Q: What does DFT-PBE give for PbSiC2 [I-42d]?
A: The energy of formation is 0.62 eV per atom.

Q: What does DFT (LDA) give for V2SSe3 [P3m1] (on the lattice of Nb2SSe3)?
A: The density of states within about 0.2 eV of the Fermi level is 0.747 states/eV per atom, the spin polarisation near the Fermi level is -37.25 % and the largest spin moment on one atom is 0.721 μB.

Q: What does PET-MAD-S 1.6 (machine-learned potential) give for Rb2SiF6 [Fm-3m] (+0.5% uniaxial strain along [111])?
A: The energy relative to the unstrained cell is 0.034 meV/atom and the uniaxial stress, positive in tension is 0.139 GPa.

Task: estimate the CHGNet 0.3.0 (machine-learned potential) result for A7 antimony (-1% (0001) biaxial strain).
Answer: volume 30.2 Å³ per atom
Experimentally, unstrained Sb (R-3m) has a volume of 30.20 Å³/atom (diffraction).

Task: estimate the PBE+D3(BJ) result for ZnSnO₂ [P4/nmm].
Answer: energy of formation -1.19 eV per atom

Task: estimate the optB88-vdW result for Mg₂CdO₃ [Immm] (-1.5% (001) biaxial strain).
Answer: calculated band gap 1.77 eV

Task: estimate the DFT-PBEsol result for ordered ZnGa₁.₅Al₀.₅O₄ [R-3m] (+1.5% (0001) biaxial strain).
Answer: volume 10.4 Å³ per atom

Task: estimate the DFT (LDA) result for Zn2AsBr [R3m] (remark: without LO-TO splitting).
Answer: top optical phonon 269 cm⁻¹

Q: What does PET-OMat-S (machine-learned potential) give for ordered Si₀.₅Ge₀.₅ [Pmma] (+1% (001) biaxial strain, out-of-plane dimension fixed) (remark: without LO-TO splitting)?
A: The top optical phonon is 458 cm⁻¹.
In experiments on Si0.5Ge0.5 (diamond-type random alloy, Fd-3m), the highest zone-centre phonon is 490 cm⁻¹ (film, 300 K, Raman scattering).

Task: estimate the DFT-r2SCAN result for ordered In₀.₄Ga₀.₄Al₀.₂As [Cm] (ε_[001] = +0.5%, uniaxial).
Answer: lattice constant a 21.49 Å, lattice constant b 4.120 Å, lattice constant c 5.862 Å, density 5.123 g/cm³, mean distance to the nearest neighbour 2.488 Å and shortest distance from In to its first shell of neighbours 2.606 Å

Q: What does DFT-r2SCAN give for PtCu₂Al [R-3m] (remark: doubtful: it includes the strain energy of another functional's geometry)?
A: The energy of formation is -0.47 eV per atom.

Q: What does revTPSS give for HfOs₂ Laves phase (ε_[11-20] = +1.5%, uniaxial)?
A: The calculated band gap is 0.00 eV.
When unstrained HfOs2 (C14, P63/mmc) is measured, the band gap is 0 eV (a metal, no gap).